Relaxed structures from a DFT study of Cu on Ga's site in Ga2O3 (C2/m)

They can include metastable forms and reference structures, such as a clean host or a free molecule. Learned potentials proposed many of the starting structures, and made any amorphous part.

A periodic cell (CuGa31O48, charge +2), relaxed in HSE06 with forces of up to 0.16 eV/Å left:
80
Lattice="7.5168 1.5199 -5.6385 -6.1282 7.5993 -0.0024 4.7396 7.5993 5.6432" pbc="T T T"
O 3.452 6.12 -5.26
Ga 5.312 5.956 -4.658
Ga 5.308 3.002 -4.608
O 7.233 3.037 -4.278
O 1.111 7.623 -4.268
Ga 8.21 4.565 -3.982
Ga 2.074 6.089 -3.982
Ga 2.088 9.136 -3.939
O 4.955 1.502 -3.449
O 4.964 4.518 -3.447
O 4.987 7.531 -3.331
O 2.547 3.063 -2.22
O 2.583 6.113 -2.213
O 8.644 7.596 -2.222
O 2.586 9.109 -2.187
O 2.568 12.149 -2.219
Ga 5.42 4.536 -1.673
Ga -0.683 6.096 -1.671
Ga -0.641 9.114 -1.717
Ga 5.421 10.605 -1.682
Ga 5.48 7.56 -1.453
O 0.286 4.577 -1.351
O 6.437 6.035 -1.366
O 6.421 9.101 -1.397
O 0.304 10.633 -1.382
O 6.404 12.132 -1.414
O 0.297 7.601 -1.348
Ga 2.168 1.566 -1.091
Ga 2.207 4.586 -1.059
Ga 8.341 9.107 -1.053
Ga 8.352 6.065 -1.049
Ga 2.201 7.607 -1.02
Ga 2.216 10.646 -1.033
O 4.081 4.567 -0.368
O 10.213 9.115 -0.361
O -2.036 9.169 -0.416
O 4.097 10.622 -0.373
O 4.095 13.683 -0.357
O -2.034 6.151 -0.304
O 4.071 7.59 -0.301
O 8.166 10.644 0.336
O 2.039 3.044 0.354
O 2.015 6.093 0.37
O -4.001 7.621 0.422
O 8.158 7.593 0.355
O 2.018 9.109 0.373
O 2.05 12.151 0.359
Cu -2.204 7.658 0.921
Ga -2.208 10.709 1.029
Ga 3.932 12.162 1.046
Ga 3.925 15.188 1.031
Ga 3.913 6.095 1.097
Ga 3.916 9.126 1.085
O -0.339 4.567 1.384
O 5.837 6.09 1.387
O -0.406 7.601 1.379
O 5.844 9.117 1.373
O -0.311 10.659 1.362
O 5.844 12.17 1.365
Ga 0.669 6.077 1.649
Ga 0.658 9.134 1.64
Ga 6.828 10.645 1.636
Ga 0.704 12.17 1.65
Ga 6.84 7.604 1.684
O -2.535 9.075 2.115
O 3.566 4.568 2.223
O 3.574 7.608 2.233
O 3.59 10.651 2.202
O 3.582 13.685 2.212
O 1.13 9.094 3.403
O 1.163 12.154 3.44
O 1.145 15.204 3.471
Ga 4.042 7.597 3.994
Ga 4.057 10.648 3.964
Ga -2.082 12.154 3.99
O 5.025 9.121 4.288
O -1.093 13.679 4.297
Ga 0.801 10.604 4.554
Ga 0.799 13.659 4.571
O 2.696 10.635 5.244

A periodic cell (CuGa31O48, charge -1, net moment 1 μB), relaxed in HSE06:
80
Lattice="7.5168 1.5199 -5.6385 -6.1282 7.5993 -0.0024 4.7396 7.5993 5.6432" pbc="T T T"
O 3.417 6.04 -5.298
Ga 5.344 3.027 -4.609
Ga 5.31 6.073 -4.574
O 7.259 3.029 -4.26
O 1.133 7.608 -4.268
Ga 8.231 4.559 -3.967
Ga 2.113 6.085 -3.972
Ga 2.151 9.119 -3.981
O 4.995 1.512 -3.459
O 4.975 4.513 -3.439
O 4.829 7.422 -3.359
O 2.503 3.061 -2.228
O 2.499 6.074 -2.186
O 8.688 7.593 -2.195
O 2.554 9.117 -2.191
O 2.569 12.165 -2.195
Ga 5.439 4.563 -1.667
Ga -0.708 6.083 -1.652
Ga 5.416 7.569 -1.671
Ga -0.683 9.147 -1.682
Ga 5.424 10.626 -1.704
O 0.281 4.562 -1.366
O 0.277 7.612 -1.365
O 6.405 9.099 -1.385
O 0.327 10.656 -1.388
O 6.426 12.14 -1.382
O 6.44 6.068 -1.341
Ga 2.236 1.526 -1.052
Ga 8.324 9.114 -1.052
Ga 2.191 4.557 -1.039
Ga 8.343 6.08 -1.038
Ga 2.193 7.598 -1.034
Ga 2.221 10.642 -1.041
O -2.043 9.298 -0.47
O 4.095 4.598 -0.375
O -2.041 6.005 -0.373
O 10.236 9.11 -0.368
O 4.107 10.632 -0.362
O 4.114 13.679 -0.365
O 4.088 7.599 -0.344
O -4.082 7.606 0.323
O 2.021 3.072 0.351
O 2.027 6.086 0.374
O 8.183 7.598 0.363
O 2.039 9.121 0.369
O 8.169 10.618 0.353
O 2.059 12.16 0.372
Ga 3.931 6.081 1.04
Cu -2.21 7.583 1.035
Ga 3.934 9.113 1.043
Ga -2.194 10.626 1.014
Ga 3.946 12.157 1.046
Ga 3.961 15.195 1.039
O -0.29 4.551 1.4
O 5.85 6.079 1.379
O -0.296 7.592 1.407
O 5.848 9.112 1.365
O -0.276 10.64 1.361
O 5.85 12.17 1.358
Ga 6.824 10.642 1.643
Ga 0.683 6.083 1.67
Ga 6.842 7.597 1.661
Ga 0.682 9.103 1.66
Ga 0.706 12.155 1.661
O 3.601 4.564 2.191
O 3.599 7.597 2.211
O -2.591 9.178 2.195
O 3.608 10.636 2.206
O 3.609 13.681 2.2
O 1.163 9.114 3.434
O 1.166 12.148 3.431
O 1.187 15.194 3.426
Ga 4.068 7.591 3.982
Ga 4.056 10.633 3.985
Ga -2.068 12.144 3.962
O 5.048 9.114 4.263
O -1.079 13.665 4.258
Ga 0.817 10.63 4.594
Ga 0.839 13.678 4.606
O 2.713 10.609 5.28

A periodic cell (CuGa31O48, charge -2), relaxed in HSE06 with forces of up to 0.27 eV/Å left:
80
Lattice="7.5168 1.5199 -5.6385 -6.1282 7.5993 -0.0024 4.7396 7.5993 5.6432" pbc="T T T"
O 3.401 6.022 -5.295
Ga 5.349 3.025 -4.603
Ga 5.315 6.096 -4.591
O 7.262 3.037 -4.251
O 1.129 7.601 -4.259
Ga 8.241 4.563 -3.963
Ga 2.11 6.078 -3.97
Ga 2.162 9.118 -3.999
O 5.008 1.512 -3.447
O 4.991 4.512 -3.443
O 4.768 7.357 -3.334
O 2.505 3.049 -2.23
O 2.481 6.069 -2.184
O 8.697 7.59 -2.176
O 2.533 9.114 -2.197
O 2.518 12.182 -2.179
Ga 5.44 4.57 -1.671
Ga 5.406 7.58 -1.684
Ga -0.706 9.145 -1.657
Ga 5.41 10.645 -1.696
Ga -0.715 6.073 -1.65
O 0.29 4.556 -1.381
O 0.263 7.608 -1.363
O 6.398 9.112 -1.391
O 0.317 10.655 -1.377
O 6.428 12.145 -1.352
O 6.433 6.082 -1.332
Ga 8.325 9.121 -1.052
Ga 2.235 1.5 -1.037
Ga 2.195 4.545 -1.043
Ga 8.333 6.087 -1.024
Ga 2.182 7.596 -1.038
Ga 2.215 10.644 -1.048
O -2.064 9.328 -0.461
O 4.097 4.605 -0.382
O -2.064 5.87 -0.448
O 10.245 9.106 -0.364
O 4.111 13.675 -0.366
O 4.084 7.612 -0.346
O 4.096 10.642 -0.346
O -4.205 7.594 0.222
O 2.005 3.085 0.336
O 2.047 6.082 0.359
O 8.183 7.603 0.365
O 2.052 9.141 0.357
O 8.168 10.607 0.362
O 2.046 12.166 0.381
Ga 3.932 6.088 1.027
Ga 3.931 9.121 1.043
Ga -2.211 10.613 1.031
Ga 3.938 12.161 1.047
Ga 3.965 15.2 1.043
Cu -2.22 7.593 1.173
O -0.28 4.562 1.404
O 5.848 6.087 1.365
O -0.19 7.598 1.427
O 5.844 9.112 1.354
O -0.286 10.627 1.37
O 5.841 12.162 1.367
Ga 6.822 10.639 1.648
Ga 0.718 6.083 1.676
Ga 6.841 7.6 1.656
Ga 0.714 9.113 1.672
Ga 0.683 12.151 1.656
O 3.601 4.591 2.183
O 3.596 7.606 2.208
O 3.594 10.643 2.207
O 3.615 13.685 2.195
O -2.748 9.345 2.292
O 1.124 12.138 3.419
O 1.206 15.192 3.403
O 1.176 9.129 3.456
Ga 4.077 7.589 3.982
Ga 4.046 10.638 3.987
Ga -2.073 12.137 3.951
O 5.04 9.123 4.233
O -1.089 13.655 4.234
Ga 0.817 10.642 4.606
Ga 0.845 13.687 4.613
O 2.715 10.586 5.285

A periodic cell (CuGa31O48, charge +2), relaxed in DD-RSH-CAM:
80
Lattice="7.5168 1.5199 -5.6385 -6.1282 7.5993 -0.0024 4.7396 7.5993 5.6432" pbc="T T T"
O 3.454 6.103 -5.282
Ga 5.324 3.023 -4.609
Ga 5.327 6.018 -4.64
O 7.246 3.024 -4.279
O 1.127 7.613 -4.279
Ga 8.208 4.553 -3.981
Ga 2.093 6.086 -3.985
Ga 2.078 9.12 -3.911
O 4.998 4.56 -3.451
O 5.013 7.686 -3.498
O 5.009 1.511 -3.44
O 2.534 3.046 -2.197
O 2.524 6.096 -2.2
O 8.613 7.604 -2.214
O 2.517 9.13 -2.158
O 2.508 12.156 -2.205
Ga 5.42 4.562 -1.671
Ga -0.641 6.098 -1.688
Ga -0.652 9.105 -1.685
Ga 5.444 7.624 -1.62
Ga 5.44 10.61 -1.622
O 0.283 4.566 -1.353
O 6.391 6.091 -1.409
O 6.424 9.117 -1.367
O 0.262 10.641 -1.355
O 6.398 12.141 -1.411
O 0.302 7.604 -1.339
Ga 2.168 1.55 -1.078
Ga 2.197 4.579 -1.046
Ga 8.319 6.08 -1.042
Ga 2.208 7.605 -1.015
Ga 8.335 9.111 -1.035
Ga 2.186 10.655 -1.017
O 4.075 4.554 -0.371
O 4.085 7.603 -0.361
O 10.212 9.12 -0.368
O 4.08 10.631 -0.369
O 4.078 13.682 -0.367
O -2.031 6.166 -0.33
O -2.036 9.034 -0.326
O 2.062 3.014 0.372
O 2.027 6.09 0.382
O 8.167 7.595 0.37
O 2.021 9.11 0.394
O 8.177 10.645 0.361
O 2.039 12.159 0.366
O -3.981 7.597 0.455
Cu -2.195 7.595 0.962
Ga -2.196 10.694 1.015
Ga 3.939 12.165 1.043
Ga 3.937 15.196 1.024
Ga 3.931 6.092 1.063
Ga 3.931 9.125 1.067
O -0.307 4.546 1.349
O 5.843 6.082 1.37
O -0.389 7.593 1.357
O 5.851 9.124 1.377
O -0.314 10.646 1.364
O 5.859 12.167 1.358
Ga 0.667 6.056 1.655
Ga 6.823 7.601 1.672
Ga 0.661 9.134 1.655
Ga 6.83 10.644 1.656
Ga 0.69 12.161 1.651
O -2.503 9.02 2.142
O 3.602 4.553 2.207
O 3.623 7.601 2.209
O 3.626 10.65 2.199
O 3.625 13.689 2.202
O 1.1 9.101 3.423
O 1.138 12.148 3.437
O 1.096 15.195 3.475
Ga 4.042 7.598 3.984
Ga 4.053 10.642 3.97
Ga -2.097 12.154 3.984
O 5.023 9.117 4.299
O -1.11 13.674 4.292
Ga 0.802 10.614 4.585
Ga 0.777 13.642 4.56
O 2.698 10.647 5.254

A periodic cell (CuGa31O48, charge +2, net moment 4 μB), relaxed in DD-RSH-CAM with forces of up to 0.18 eV/Å left:
80
Lattice="7.5168 1.5199 -5.6385 -6.1282 7.5993 -0.0024 4.7396 7.5993 5.6432" pbc="T T T"
O 3.454 6.108 -5.26
Ga 5.341 5.963 -4.731
Ga 5.311 3.006 -4.609
O 7.221 3.045 -4.281
O 1.098 7.6 -4.28
Ga 8.191 4.568 -3.978
Ga 2.067 6.075 -3.994
Ga 2.048 9.122 -3.965
O 5.002 4.554 -3.48
O 4.989 1.51 -3.444
O 5.086 7.642 -3.405
O 2.513 3.048 -2.189
O 2.531 6.113 -2.217
O 8.633 7.589 -2.207
O 2.55 9.13 -2.202
O 2.529 12.147 -2.211
Ga 5.433 4.557 -1.711
Ga -0.677 6.086 -1.679
Ga -0.691 9.117 -1.684
Ga 5.482 7.595 -1.461
Ga 5.474 10.636 -1.462
O 0.287 4.567 -1.353
O 6.42 6.068 -1.399
O 6.434 9.117 -1.357
O 0.266 10.64 -1.371
O 6.412 12.165 -1.387
O 0.277 7.607 -1.35
Ga 2.182 1.533 -1.053
Ga 2.192 4.593 -1.072
Ga 8.341 6.069 -1.04
Ga 2.182 7.615 -1.036
Ga 8.364 9.106 -1.044
Ga 2.174 10.646 -1.034
O 4.083 4.588 -0.409
O -2.036 6.089 -0.362
O -2.041 9.107 -0.357
O 10.217 9.114 -0.364
O 4.081 13.668 -0.371
O 4.063 7.612 -0.333
O 4.059 10.631 -0.335
O 2.063 3.02 0.398
O 2.037 6.086 0.365
O -4.047 7.597 0.433
O 8.164 7.594 0.366
O 2.026 9.116 0.37
O 8.166 10.645 0.354
O 2.026 12.148 0.363
Cu -2.184 7.595 0.876
Ga -2.18 10.759 0.919
Ga 3.926 15.19 1.036
Ga 3.916 6.109 1.076
Ga 3.908 9.127 1.096
Ga 3.915 12.169 1.061
O -0.322 4.575 1.369
O 5.837 6.091 1.353
O -0.346 7.59 1.389
O 5.843 9.121 1.365
O -0.331 10.621 1.372
O 5.843 12.149 1.353
Ga 0.678 9.108 1.646
Ga 0.672 12.156 1.646
Ga 0.693 6.083 1.654
Ga 6.833 7.602 1.681
Ga 6.835 10.638 1.67
O 3.617 4.564 2.183
O 3.605 7.609 2.227
O -2.432 9.07 2.233
O 3.609 10.65 2.21
O 3.608 13.681 2.202
O 1.103 9.102 3.422
O 1.104 12.147 3.429
O 1.11 15.195 3.467
Ga 4.055 7.598 3.998
Ga 4.075 10.636 3.965
Ga -2.102 12.164 3.966
O 5.034 9.116 4.293
O -1.107 13.669 4.281
Ga 0.811 10.616 4.567
Ga 0.787 13.656 4.577
O 2.701 10.622 5.227

A periodic cell (CuGa31O48, net moment 2 μB), relaxed in DD-RSH-CAM with forces of up to 0.15 eV/Å left:
80
Lattice="7.5168 1.5199 -5.6385 -6.1282 7.5993 -0.0024 4.7396 7.5993 5.6432" pbc="T T T"
O 3.433 6.075 -5.274
Ga 5.332 3.039 -4.602
Ga 5.324 6.082 -4.602
O 7.244 3.036 -4.27
O 1.118 7.603 -4.272
Ga 8.213 4.56 -3.976
Ga 2.088 6.08 -3.979
Ga 2.101 9.12 -3.973
O 4.999 7.615 -3.457
O 5.014 1.519 -3.44
O 5.012 4.559 -3.443
O 2.506 3.036 -2.199
O 2.503 6.078 -2.195
O 8.635 7.599 -2.196
O 2.505 9.119 -2.19
O 2.507 12.16 -2.197
Ga 5.433 4.563 -1.661
Ga -0.692 6.079 -1.663
Ga 5.43 7.603 -1.674
Ga -0.691 9.12 -1.662
Ga 5.429 10.63 -1.674
O 0.28 4.559 -1.364
O 6.408 6.084 -1.372
O 0.278 7.599 -1.358
O 6.408 9.117 -1.367
O 0.28 10.64 -1.364
O 6.408 12.15 -1.375
Ga 2.192 1.518 -1.041
Ga 2.192 4.557 -1.036
Ga 8.319 6.081 -1.035
Ga 2.193 7.598 -1.031
Ga 8.32 9.117 -1.036
Ga 2.192 10.641 -1.034
O 4.083 4.556 -0.371
O -2.044 6.085 -0.363
O 4.085 7.598 -0.374
O -2.045 9.108 -0.365
O 10.214 9.117 -0.368
O 4.085 10.636 -0.374
O 4.087 13.679 -0.371
O 2.042 3.04 0.369
O 2.038 6.081 0.374
O -4.065 7.597 0.371
O 8.177 7.597 0.374
O 2.038 9.117 0.377
O 8.175 10.637 0.372
O 2.045 12.158 0.374
Ga 3.937 6.077 1.037
Cu -2.2 7.597 0.995
Ga 3.937 9.117 1.037
Ga -2.194 10.63 1.035
Ga 3.941 12.158 1.036
Ga 3.945 15.2 1.038
O -0.284 4.56 1.368
O 5.848 6.076 1.367
O -0.308 7.596 1.375
O 5.848 9.118 1.368
O -0.285 10.633 1.366
O 5.85 12.16 1.367
Ga 0.684 6.084 1.663
Ga 6.823 7.597 1.661
Ga 0.683 9.11 1.663
Ga 6.824 10.638 1.661
Ga 0.692 12.154 1.661
O 3.623 4.555 2.196
O 3.628 7.596 2.199
O -2.518 9.098 2.18
O 3.628 10.638 2.198
O 3.629 13.68 2.199
O 1.117 9.117 3.443
O 1.119 12.156 3.441
O 1.121 15.195 3.441
Ga 4.048 7.596 3.981
Ga 4.046 10.637 3.98
Ga -2.082 12.153 3.975
O 5.023 9.117 4.277
O -1.106 13.674 4.273
Ga 0.802 10.636 4.604
Ga 0.803 13.675 4.601
O 2.699 10.638 5.272

A periodic cell (CuGa31O48, charge -1, net moment 1 μB), relaxed in DD-RSH-CAM with forces of up to 0.11 eV/Å left:
80
Lattice="7.5168 1.5199 -5.6385 -6.1282 7.5993 -0.0024 4.7396 7.5993 5.6432" pbc="T T T"
O 3.425 6.041 -5.285
Ga 5.35 3.027 -4.615
Ga 5.319 6.07 -4.584
O 7.264 3.033 -4.268
O 1.137 7.605 -4.276
Ga 8.227 4.561 -3.972
Ga 2.106 6.082 -3.976
Ga 2.138 9.119 -3.989
O 5.035 1.513 -3.462
O 5.017 4.514 -3.443
O 4.881 7.421 -3.36
O 2.466 3.059 -2.223
O 2.465 6.077 -2.186
O 8.649 7.592 -2.188
O 2.513 9.116 -2.193
O 2.528 12.164 -2.193
Ga 5.446 4.561 -1.664
Ga -0.702 6.08 -1.651
Ga 5.424 7.568 -1.66
Ga -0.681 9.147 -1.679
Ga 5.43 10.633 -1.695
O 0.277 4.561 -1.359
O 0.268 7.611 -1.358
O 6.398 9.102 -1.377
O 0.319 10.654 -1.38
O 6.42 12.145 -1.369
O 6.434 6.066 -1.333
Ga 2.223 1.526 -1.045
Ga 2.186 4.558 -1.035
Ga 8.336 6.078 -1.031
Ga 2.185 7.599 -1.029
Ga 8.317 9.114 -1.044
Ga 2.212 10.64 -1.037
O -2.054 9.297 -0.479
O 4.089 4.598 -0.387
O -2.049 5.998 -0.39
O 4.079 7.598 -0.354
O 10.228 9.11 -0.376
O 4.096 10.632 -0.371
O 4.106 13.679 -0.374
O -4.089 7.605 0.327
O 2.03 3.075 0.36
O 2.038 6.086 0.381
O 8.188 7.597 0.373
O 2.047 9.121 0.378
O 8.175 10.618 0.364
O 2.065 12.159 0.382
Ga 3.939 6.079 1.032
Cu -2.202 7.585 1.033
Ga 3.941 9.112 1.036
Ga -2.186 10.628 1.01
Ga 3.953 12.157 1.04
Ga 3.966 15.195 1.033
O -0.281 4.554 1.39
O 5.858 6.078 1.37
O -0.274 7.589 1.401
O 5.854 9.112 1.357
O -0.268 10.637 1.354
O 5.855 12.167 1.352
Ga 6.819 10.641 1.643
Ga 0.688 6.082 1.669
Ga 6.835 7.596 1.657
Ga 0.682 9.103 1.66
Ga 0.701 12.154 1.658
O 3.641 4.566 2.188
O 3.64 7.596 2.206
O -2.548 9.19 2.2
O 3.647 10.635 2.2
O 3.647 13.681 2.196
O 1.123 9.115 3.442
O 1.123 12.148 3.435
O 1.145 15.195 3.428
Ga 4.071 7.591 3.984
Ga 4.06 10.635 3.986
Ga -2.063 12.146 3.965
O 5.037 9.115 4.269
O -1.088 13.666 4.265
Ga 0.81 10.632 4.604
Ga 0.829 13.679 4.613
O 2.706 10.606 5.269

A periodic cell (CuGa31O48, charge -2), relaxed in DD-RSH-CAM with forces of up to 0.20 eV/Å left:
80
Lattice="7.5168 1.5199 -5.6385 -6.1282 7.5993 -0.0024 4.7396 7.5993 5.6432" pbc="T T T"
O 3.406 6.023 -5.28
Ga 5.352 3.026 -4.61
Ga 5.32 6.093 -4.595
O 7.264 3.04 -4.261
O 1.129 7.596 -4.268
Ga 8.234 4.564 -3.964
Ga 2.101 6.075 -3.97
Ga 2.142 9.117 -4.003
O 5.042 1.512 -3.452
O 5.027 4.509 -3.448
O 4.817 7.349 -3.329
O 2.467 3.051 -2.226
O 2.45 6.07 -2.182
O 8.663 7.587 -2.167
O 2.497 9.112 -2.199
O 2.488 12.177 -2.177
Ga 5.446 4.568 -1.672
Ga -0.711 6.07 -1.651
Ga 5.416 7.573 -1.673
Ga -0.703 9.147 -1.658
Ga 5.42 10.652 -1.686
O 0.284 4.556 -1.37
O 0.253 7.608 -1.355
O 6.392 9.112 -1.385
O 0.312 10.654 -1.369
O 6.433 6.076 -1.32
O 6.423 12.151 -1.336
Ga 2.223 1.502 -1.033
Ga 2.19 4.545 -1.038
Ga 8.331 6.082 -1.018
Ga 2.176 7.596 -1.034
Ga 8.319 9.121 -1.046
Ga 2.209 10.642 -1.045
O -2.075 5.858 -0.465
O -2.074 9.341 -0.478
O 4.093 4.608 -0.394
O 4.078 7.613 -0.355
O 10.238 9.105 -0.372
O 4.089 10.643 -0.355
O 4.106 13.673 -0.376
O -4.221 7.595 0.221
O 2.012 3.087 0.349
O 2.056 6.08 0.367
O 8.186 7.602 0.376
O 2.061 9.142 0.364
O 8.171 10.607 0.375
O 2.051 12.164 0.39
Ga 3.939 6.088 1.02
Ga 3.937 9.122 1.036
Ga -2.204 10.617 1.025
Ga 3.942 12.159 1.041
Ga 3.967 15.198 1.037
Cu -2.209 7.593 1.15
O 5.848 9.113 1.345
O -0.27 4.563 1.394
O 5.854 6.088 1.355
O -0.152 7.598 1.426
O -0.276 10.627 1.359
O 5.844 12.16 1.362
Ga 0.724 6.079 1.679
Ga 6.833 7.6 1.655
Ga 0.721 9.119 1.676
Ga 6.815 10.638 1.65
Ga 0.678 12.154 1.656
O 3.638 4.595 2.178
O 3.631 7.606 2.201
O 3.628 10.643 2.203
O 3.647 13.683 2.191
O -2.699 9.355 2.295
O 1.084 12.137 3.424
O 1.168 15.194 3.407
O 1.139 9.132 3.466
Ga 4.078 7.591 3.981
Ga 4.05 10.639 3.987
Ga -2.069 12.139 3.95
O 5.029 9.124 4.242
O -1.1 13.657 4.243
Ga 0.81 10.645 4.617
Ga 0.834 13.687 4.615
O 2.708 10.586 5.274

A periodic cell (CuGa31O48, charge +2, net moment 4 μB), relaxed in HSE06 with forces of up to 0.13 eV/Å left:
80
Lattice="7.5168 1.5199 -5.6385 -6.1282 7.5993 -0.0024 4.7396 7.5993 5.6432" pbc="T T T"
O 3.45 6.106 -5.273
Ga 5.333 5.972 -4.71
Ga 5.3 3.004 -4.597
O 7.211 3.045 -4.27
O 1.084 7.601 -4.271
Ga 8.197 4.566 -3.976
Ga 2.072 6.078 -4
Ga 2.051 9.122 -3.97
O 4.958 4.551 -3.473
O 4.944 1.505 -3.436
O 5.052 7.63 -3.397
O 2.553 3.053 -2.194
O 2.574 6.117 -2.23
O 8.679 7.586 -2.211
O 2.596 9.128 -2.216
O 2.572 12.136 -2.215
Ga 5.429 4.555 -1.71
Ga -0.68 6.09 -1.675
Ga -0.695 9.113 -1.68
Ga 5.48 7.59 -1.476
Ga 5.472 10.634 -1.478
O 0.297 4.57 -1.359
O 6.433 6.063 -1.409
O 0.293 7.608 -1.359
O 6.444 9.113 -1.373
O 0.277 10.636 -1.378
O 6.417 12.165 -1.396
Ga 2.185 1.535 -1.057
Ga 2.204 4.6 -1.078
Ga 8.369 9.105 -1.054
Ga 8.353 6.066 -1.048
Ga 2.197 7.614 -1.043
Ga 2.186 10.639 -1.037
O 4.092 4.584 -0.399
O -2.039 6.078 -0.359
O -2.042 9.12 -0.352
O 10.22 9.115 -0.35
O 4.09 13.665 -0.36
O 4.075 7.611 -0.325
O 4.069 10.631 -0.328
O 8.161 10.645 0.344
O 2.053 3.024 0.387
O 2.03 6.088 0.357
O -4.074 7.6 0.402
O 8.156 7.59 0.355
O 2.018 9.114 0.361
O 2.019 12.147 0.356
Cu -2.196 7.596 0.898
Ga -2.191 10.755 0.936
Ga 3.914 15.186 1.044
Ga 3.909 6.114 1.081
Ga 3.902 9.129 1.098
Ga 3.91 12.164 1.068
O -0.326 4.572 1.38
O 5.83 6.091 1.358
O -0.336 7.59 1.4
O 5.837 9.12 1.37
O -0.337 10.626 1.382
O 5.838 12.151 1.363
Ga 0.697 6.08 1.659
Ga 6.835 7.602 1.682
Ga 0.68 9.112 1.651
Ga 6.838 10.636 1.669
Ga 0.676 12.16 1.655
O 3.576 4.57 2.189
O 3.56 7.613 2.231
O -2.467 9.083 2.24
O 3.567 10.649 2.217
O 3.569 13.678 2.211
O 1.149 9.101 3.417
O 1.148 12.151 3.43
O 1.151 15.199 3.463
Ga 4.045 7.601 3.995
Ga 4.07 10.64 3.966
Ga -2.106 12.163 3.964
O 5.035 9.118 4.285
O -1.109 13.674 4.272
Ga 0.815 10.614 4.554
Ga 0.786 13.66 4.571
O 2.703 10.625 5.241

A periodic cell (CuGa31O48, charge +2), relaxed in DD-RSH-CAM with forces of up to 0.16 eV/Å left:
80
Lattice="7.5168 1.5199 -5.6385 -6.1282 7.5993 -0.0024 4.7396 7.5993 5.6432" pbc="T T T"
O 3.458 6.117 -5.252
Ga 5.332 5.961 -4.713
Ga 5.31 3.002 -4.607
O 7.223 3.045 -4.281
O 1.097 7.603 -4.28
Ga 8.19 4.57 -3.977
Ga 2.066 6.079 -3.994
Ga 2.054 9.123 -3.969
O 5.001 4.543 -3.474
O 4.986 1.506 -3.445
O 5.073 7.606 -3.395
O 2.509 3.048 -2.188
O 2.53 6.111 -2.217
O 8.629 7.59 -2.211
O 2.553 9.125 -2.204
O 2.533 12.144 -2.212
Ga 5.438 4.552 -1.706
Ga -0.675 6.087 -1.681
Ga -0.683 9.114 -1.689
Ga 5.483 7.586 -1.464
Ga 5.476 10.637 -1.467
O 0.287 4.568 -1.35
O 6.425 6.061 -1.389
O 6.43 9.114 -1.369
O 0.272 10.635 -1.37
O 6.415 12.166 -1.378
O 0.279 7.605 -1.348
Ga 2.178 1.532 -1.055
Ga 2.194 4.591 -1.067
Ga 8.343 6.068 -1.044
Ga 2.185 7.611 -1.036
Ga 8.359 9.104 -1.046
Ga 2.181 10.642 -1.034
O 4.086 4.579 -0.41
O -2.036 6.101 -0.366
O -2.038 9.108 -0.364
O 10.214 9.118 -0.364
O 4.081 13.669 -0.371
O 4.068 7.608 -0.327
O 4.061 10.63 -0.338
O 2.061 3.023 0.399
O 2.036 6.087 0.369
O -4.049 7.606 0.421
O 8.165 7.595 0.364
O 2.026 9.111 0.369
O 8.165 10.646 0.352
O 2.031 12.147 0.366
Cu -2.182 7.605 0.846
Ga -2.182 10.765 0.931
Ga 3.925 15.19 1.033
Ga 3.918 6.113 1.078
Ga 3.91 9.126 1.097
Ga 3.914 12.166 1.063
O -0.326 4.577 1.371
O 5.84 6.093 1.356
O -0.357 7.591 1.387
O 5.844 9.123 1.359
O -0.329 10.624 1.369
O 5.842 12.152 1.355
Ga 0.674 9.108 1.643
Ga 0.673 12.158 1.646
Ga 0.688 6.086 1.651
Ga 6.834 7.605 1.677
Ga 6.834 10.639 1.67
O 3.622 4.573 2.189
O 3.603 7.61 2.229
O -2.444 9.088 2.237
O 3.61 10.648 2.212
O 3.608 13.681 2.201
O 1.104 9.1 3.418
O 1.104 12.15 3.432
O 1.111 15.197 3.462
Ga 4.053 7.6 3.999
Ga 4.073 10.638 3.968
Ga -2.096 12.164 3.97
O 5.03 9.117 4.295
O -1.107 13.673 4.284
Ga 0.814 10.613 4.561
Ga 0.786 13.661 4.579
O 2.696 10.628 5.229
